Calculated properties

compound  space group  case  functional  remark  result  measured
MnCoNi6  Pmm2  +1.5% uniaxial strain along [001]  PBE  -  mean density of states in a window of roughly ±0.2 eV centred on EF 1.173 states/eV per atom; near-EF spin polarization -63.90 %; max. atomic spin moment ms 3.245 μ_B; strain energy 1.678 meV per atom; longitudinal stress in uniaxial tension (+) or compression (−) 3.336 GPa  -
full-Heusler Co2FeGe  -  -  LAK  doubtful  mean density of states in a window of roughly ±0.2 eV centred on EF 0.141 states/eV per atom; near-EF spin polarization 99.77 %  -
ordered NiGe0.5Si0.5  Pmn2_1  ε_biax = +2% in the (010) plane  SCAN  -  mean density of states in a window of roughly ±0.2 eV centred on EF 0.274 states/eV per atom  -
Hf2TiN2O  I4/mmm  -  r2SCAN  -  mean density of states in a window of roughly ±0.2 eV centred on EF 0.458 states/eV per atom  -
WTi4C5  R-3m  -  PBE  -  mean density of states in a window of roughly ±0.2 eV centred on EF 0.241 states/eV per atom  -
SnVGe2  P-4m2  -  PW91  -  mean density of states in a window of roughly ±0.2 eV centred on EF 0.690 states/eV per atom; average vF 2.249 10⁵ m/s; near-EF spin polarization 87.54 %; max. atomic spin moment ms 1.366 μ_B  -
La2FeAlO6  P4/mmm  -  PBE  doubtful  mean density of states in a window of roughly ±0.2 eV centred on EF 0.336 states/eV per atom; max. atomic spin moment ms 1.492 μ_B  -
LaGe3  Pm-3m  -  PBEsol  -  mean density of states in a window of roughly ±0.2 eV centred on EF 0.584 states/eV per atom; GH 45.99 GPa; Young's modulus (Voigt–Reuss–Hill average) 115.3 GPa; elastic tensor component C11 125.9 GPa; elastic tensor component C12 54.19 GPa; elastic tensor component C44 54.31 GPa  -
YbIn2Sb2  P-3m1  -  PBEsol  doubtful  mean density of states in a window of roughly ±0.2 eV centred on EF 0.500 states/eV per atom  -
PdPt3Ge2Si2  Pm  -  RPBE  -  mean density of states in a window of roughly ±0.2 eV centred on EF 0.279 states/eV per atom  -
ordered Sn0.125Ge0.25Si0.625  P3m1  at a pressure of 4 GPa  r2SCAN  -  mean density of states in a window of roughly ±0.2 eV centred on EF 0.105 states/eV per atom  -
Zr2CN  R-3m  -  PW91  -  mean density of states in a window of roughly ±0.2 eV centred on EF 0.256 states/eV per atom; average vF 8.099 10⁵ m/s  -
TiNiSi2  P4/mmm  ε_biax = +1.5% in the (001) plane  r2SCAN  -  mean density of states in a window of roughly ±0.2 eV centred on EF 0.443 states/eV per atom; strain energy 4.880 meV per atom; average in-plane stress (σxx + σyy)/2 (tensile > 0) 4.131 GPa  -
rock-salt CoH  -  -  WC  -  mean density of states in a window of roughly ±0.2 eV centred on EF 0.638 states/eV per atom; average vF 3.473 10⁵ m/s; near-EF spin polarization -56.12 %; max. atomic spin moment ms 1.223 μ_B  ordered moment = 1.3 μB (powder, for Co)
CrFeHgZn  P4mm  at 4 GPa  MS2  not the ground state  mean density of states in a window of roughly ±0.2 eV centred on EF 0.484 states/eV per atom; average vF 4.229 10⁵ m/s; near-EF spin polarization -21.45 %; max. atomic spin moment ms 3.200 μ_B  -
ZrSnP2I2  Pm  -  PBE+D3(BJ)  doubtful  mean density of states in a window of roughly ±0.2 eV centred on EF 0.328 states/eV per atom  -
Hg2SnSe2Te  Imm2  on the lattice of Pb2SnSe2Te  PBE  -  mean density of states in a window of roughly ±0.2 eV centred on EF 0.357 states/eV per atom  -
VCr3C4  Pmmm  -  PBEsol  -  mean density of states in a window of roughly ±0.2 eV centred on EF 0.937 states/eV per atom; near-EF spin polarization 33.95 %; max. atomic spin moment ms 1.034 μ_B  -
fcc Ir  Fm-3m  -  r2SCAN  -  mean density of states in a window of roughly ±0.2 eV centred on EF 0.882 states/eV per atom; average vF 8.151 10⁵ m/s; GH 235.7 GPa; Young's modulus (Voigt–Reuss–Hill average) 585.9 GPa; elastic tensor component C11 637.4 GPa; elastic tensor component C12 251.6 GPa  shear modulus = 214 GPa, Young's modulus = 530 GPa, C11 = 580 GPa (single crystal, 300 K), C12 = 242 GPa (single crystal, 300 K)
AuCuAl  P3m1  at a pressure of 9 GPa  AM05  -  mean density of states in a window of roughly ±0.2 eV centred on EF 0.287 states/eV per atom; average vF 9.006 10⁵ m/s  -
AuCu2Sn  P-6m2  -  WC  -  mean density of states in a window of roughly ±0.2 eV centred on EF 0.414 states/eV per atom; average vF 9.579 10⁵ m/s  -
SnZrWS6  P3m1  on the lattice of SnZrWSe6  LDA  -  mean density of states in a window of roughly ±0.2 eV centred on EF 0.221 states/eV per atom  -
Mn6Hg2CN  P4/mmm  -  LDA  -  mean density of states in a window of roughly ±0.2 eV centred on EF 1.051 states/eV per atom; near-EF spin polarization -13.08 %; max. atomic spin moment ms 2.631 μ_B  -
ordered IrGe0.5Si0.5  P2_1  ε_biax = -1.5% in the (001) plane  PBE+rVV10L  doubtful  mean density of states in a window of roughly ±0.2 eV centred on EF 0.116 states/eV per atom  -